Simulation summary

ordered Ge$_{0.5}$Si$_{0.5}$O$_{2}$ in I-4 (-1.5% biaxial strain in the (110) plane) was studied in DFT (PBE), where its average volume per atom equals 15.6 Å³/atom.
PbHfO$_{3}$ (lead hafnate) in P4mm was studied in HSE06 hybrid DFT, where its calculated lowest direct band-gap energy E$_{dir}$ equals 3.714 eV. When PbHfO3 (perovskite, Pbam) is measured, the band gap is 3.4 eV (optical measurement).
ordered Mg$_{0.5}$Zn$_{0.5}$B$_{2}$C$_{2}$ in P2/m was studied in DFT (PBE), where its E$_{form}$ equals -0.02 eV/atom.
CoYSrO$_{4}$ in Cmcm (Amm2 order with 78% unlike pairs) was studied in MACE-MPA-0 (machine-learned potential), where its highest zone-center phonon frequency of the computed cell equals 463.3 1/cm and its energy relative to the I4mm ordering equals 22.44 meV per atom.
LaScAl2O6 in Imm2 (at 3 GPa) was studied in PBE0, where its calculated lowest direct band-gap energy E$_{dir}$ equals 6.253 eV.
Within PW91, ZnSnO$_{3}$ (zinc metastannate) in C2/m is found to have a calculated VBM–CBM gap of 1.01 eV. When ZnSnO3 (phase not stated) is measured, the band gap is 3.5 eV (1e+20 carriers per cm³).
WZn$_{3}$N$_{4}$ in Pmn2$_{1}$ (-3.6% biaxial strain in the (100) plane) was studied in DFT (PBEsol), where its hole conductivity effective mass (directional harmonic mean) equals 1.344 m_0, its strain energy equals 25.00 meV per atom and its avg. in-plane stress (+ = tension) equals -8.952 GPa.
An ultrathin sheet of ordered W$_{0.5}$Mo$_{0.5}$Se$_{2}$ (+2% biaxial strain in its plane) was studied in DFT (PBEsol), where its electron affinity (EA) equals 3.95 eV.